{"compound": "LiNbO3", "space_group": "P21/c", "system": "-3% uniaxial strain along [010]", "method": "PET-MAD-S 1.6 (machine-learned potential)", "cell volume per atom [Å3/atom]": 12, "experiment": "unstrained LiNbO3 (R3c): volume 10.62 Å³/atom (293 K, diffraction)"}
{"compound": "α-NaN3", "system": "1.5 GPa", "method": "PET-OMat-S (machine-learned potential)", "cell volume per atom [Å3/atom]": 14}
{"compound": "SnSi2Ge3", "space_group": "I-4m2", "method": "MACE-MPA-0 (machine-learned potential)", "lowest ω_opt(Γ) (< 0 if imaginary) [cm-1]": 68.21}
{"compound": "B2 YZn", "space_group": "Pm-3m", "method": "RPBE", "orientationally averaged unscreened plasma frequency [eV]": 4.121, "directionally averaged resistivity–mean free path product [10⁻¹⁶ Ω m²]": 11.82}
{"compound": "MnGa2O4", "space_group": "No. 227", "system": "+3% [110] uniaxial strain", "method": "LAK", "total magnetic moment per atom [μB per atom]": 0.0}
{"compound": "MnCo3", "space_group": "No. 187", "method": "SevenNet-0 (machine-learned potential)", "lowest ω_opt(Γ) (< 0 if imaginary) [cm-1]": 112.8}
{"compound": "TiTaNi4", "space_group": "No. 216", "method": "WC", "average DOS within approximately ±0.2 eV of the Fermi level [states/eV per atom]": 1.405, "max. atomic spin moment m_s [μ_B]": 0.000}
{"compound": "ordered Ga0.5Al0.5N", "space_group": "No. 160", "system": "[11-20]–[1-100] shear strain: +4.5%", "method": "SevenNet-0 (machine-learned potential)", "total energy per atom referenced to zero strain [meV/atom]": 8.023, "shear stress component [GPa]": 5.115}
{"compound": "PbTiO3", "space_group": "Pm-3m", "system": "on the lattice of PbZrO3", "method": "GGA-PBEsol", "B_0 [GPa]": 82, "experiment": "unstrained PbTiO3 (tetragonal perovskite, P4mm): bulk modulus 88 GPa (single crystal, Brillouin light scattering)"}
{"compound": "LaBrCl2", "space_group": "Pm", "method": "r²SCAN", "calculated minimum direct band gap [eV]": 4.202}
{"compound": "beta′-AuZn", "method": "rVV10", "B_0 [GPa]": 111, "experiment": "bulk modulus 138.4 GPa (single crystal, from measured elastic constants)"}
{"compound": "BaTiO3", "space_group": "No. 38", "system": "+2.4% biaxial strain parallel to (001), zero out-of-plane strain", "method": "PET-MAD-S 1.6 (machine-learned potential)", "total energy per atom referenced to zero strain [meV/atom]": 15.07, "⟨σ_∥⟩ (tension positive) [GPa]": 7.285}
{"compound": "high quartz (SiO2)", "method": "GGA-PBE", "calculated minimum direct band gap [eV]": 5.803, "experiment": "SiO2 (P42/mnm): optical gap 8.75 eV (single crystal, 290 K, optical absorption threshold)"}
{"compound": "A15 Nb3Ga", "system": "-1.5% [001] uniaxial strain", "method": "GGA-PBE", "ρ [g cm⁻³]": 8.387, "average nearest-neighbor distance [Å]": 2.635, "shortest Ga nearest-neighbour distance [Å]": 2.871, "first-shell Ga bond distance (max.) [Å]": 2.899, "strain averaged over the two transverse directions [%]": 0.509}
{"compound": "PtPdSi2", "space_group": "Pmn21", "method": "r²SCAN", "lattice constant a [Å]": 3.564, "b [Å]": 5.579, "c [Å]": 6.014, "ρ [g cm⁻³]": 9.934, "average nearest-neighbor distance [Å]": 2.424, "shortest Pd nearest-neighbour distance [Å]": 2.413}
{"compound": "HfSi2O6", "space_group": "No. 21", "method": "r²SCAN", "cell volume per atom [Å3/atom]": 17}
{"compound": "Rb3Lu2P3", "space_group": "No. 166", "method": "GGA-PBEsol", "cell volume per atom [Å3/atom]": 40}
{"compound": "MgPtAgGa", "space_group": "No. 216", "system": "2 GPa", "method": "TPSS", "calculated energy gap [eV]": 0.0}
{"compound": "Mg3Cu2O5", "space_group": "Immm", "method": "r²SCAN", "average DOS within approximately ±0.2 eV of the Fermi level [states/eV per atom]": 0.505, "DOS spin polarization near E_F [%]": -100, "max. atomic spin moment m_s [μ_B]": 0.652}
{"compound": "CaMgCd2Cl8", "space_group": "No. 10", "system": "[010]–[100] shear strain: +2.25%", "method": "HSE06@PBE", "calculated minimum direct band gap [eV]": 5.128}
{"compound": "InGa3Al2N6", "space_group": "Cm", "system": "-2% biaxial strain in the (001) plane", "method": "PET-OMat-S+D3(BJ) (machine-learned potential)", "total energy per atom referenced to zero strain [meV/atom]": 9.703, "⟨σ_∥⟩ (tension positive) [GPa]": -6.782}
{"compound": "Hf3VWC5", "space_group": "No. 160", "method": "SCAN", "average DOS within approximately ±0.2 eV of the Fermi level [states/eV per atom]": 0.311}
{"compound": "WTiV2O8", "space_group": "No. 6", "method": "GGA-PBE", "average DOS within approximately ±0.4 eV of the Fermi level [states/eV per atom]": 0.388, "DOS spin polarization near E_F [%]": 69.28, "max. atomic spin moment m_s [μ_B]": 1.546}
{"compound": "AgCuCl2", "space_group": "P3m1", "system": "+2.4% biaxial strain in the (0001) plane", "method": "AM05", "cell volume per atom [Å3/atom]": 23}
{"compound": "CuAu-ordered Ga0.5Al0.5As", "space_group": "No. 115", "system": "(001)-plane biaxial strain: +1%", "method": "GGA-PBE", "lattice constant a [Å]": 4.103, "c [Å]": 5.680, "ρ [g cm⁻³]": 4.282, "average nearest-neighbor distance [Å]": 2.492, "shortest Ga nearest-neighbour distance [Å]": 2.501, "first-shell Ga bond distance (max.) [Å]": 2.501}
{"compound": "Y2PdInGe4", "space_group": "P4/mmm", "method": "GGA-PBE", "cell volume per atom [Å3/atom]": 20}
{"compound": "ordered EuHf0.5Ti0.5O3", "space_group": "No. 225", "method": "PBE+U", "max. atomic spin moment m_s [μ_B]": 6.720}
{"compound": "ZrMoCN", "space_group": "No. 156", "system": "+1.5% [0001] uniaxial strain", "method": "DFT-LDA", "cell volume per atom [Å3/atom]": 11}
{"compound": "zinc-blende InP", "space_group": "F-43m", "method": "GFN1-xTB (tight binding)", "cell volume per atom [Å3/atom]": 27, "experiment": "volume 25.27 Å³/atom (diffraction)"}
{"compound": "ordered Hf0.5Zr0.5Se2", "system": "atomically thin sheet, -3% uniaxial strain along the shortest lattice vector", "method": "GGA-PBE", "electron affinity [eV]": 5.2}
{"compound": "beta-Ti", "method": "r²SCAN", "average DOS within approximately ±0.2 eV of the Fermi level [states/eV per atom]": 1.223, "average Fermi velocity [10⁵ m/s]": 3.460, "DOS spin polarization near E_F [%]": 11.35, "VRH shear modulus G [GPa]": 12.24, "Hill Young's modulus E_H [GPa]": 35.31, "c11 [GPa]": 139.7, "experiment": "shear modulus 15.3 GPa (β (bcc), 1273 K, average computed from measured single-crystal constants); Ti (hcp, P63/mmc): Young's modulus 116 GPa (293 K)"}
{"compound": "MnGeO4", "space_group": "No. 65", "method": "GGA-PBEsol", "remark": "not the ground state", "max. atomic spin moment m_s [μ_B]": 2.699}